Calculated properties

Within r2SCAN+rVV10, LaRhP in I41md (-0.8% [110] uniaxial strain) is found to have a volume of 20.3 Å³/atom.
Experimentally, HfPt (Pm-3m) has a volume of 16.85 Å³/atom (diffraction). HfPt in P21/m was studied in MACE-MPA-0 (machine-learned potential), where its volume equals 18.9 Å³/atom.
Measurements on BeO (P42/mnm) find a volume of 6.97 Å³/atom (diffraction). Within MACE-MPA-0 (machine-learned potential), beta-beryllia is found to have a volume of 7.2 Å³/atom.
Within HISS, Mg4Co3PtSb4 in P-43m is found to have a volume of 18.3 Å³/atom.